When Ga3NSe3 (P-62m) (at 3 GPa) is calculated with PBE+D3(BJ), the average volume per atom is 23 A^3/atom. When Gd₂CF₂ (P3̄m1) is calculated with DFT-PBEsol, the largest local magnetic moment (spin contribution) is 6.788 Bohr magnetons. We ran PET-OMAD-S (machine-learned potential) on delta-niobium mononitride (at the lattice parameters of ZrN) and found that its polycrystalline shear modulus in the Voigt-Reuss-Hill approximation is 90.21 GPa, its Hill-averaged Young's modulus is 232.6 GPa, its c11 is 331.0 GPa, its c12 is 110.2 GPa, its c44 is 78.80 GPa and its Poisson's ratio (Hill) is 0.289. In the lab, unstrained NbN (Fm-3m) shows a shear modulus of 165 GPa (Voigt average of elastic constants measured by neutron scattering), a C11 of 608 GPa (295 K, neutron scattering), a C12 of 134 GPa (295 K, neutron scattering), a C44 of 117 GPa (295 K, neutron scattering) and a Poisson's ratio of 0.26 (sound velocity). In the lab, unstrained NbN (cubic, Fm-3m) shows a Young's modulus of 360 GPa (298 K). We ran PET-OMat-S (machine-learned potential) on Sn₈AuCo (C222) and found that its average volume per atom is 25 A^3/atom.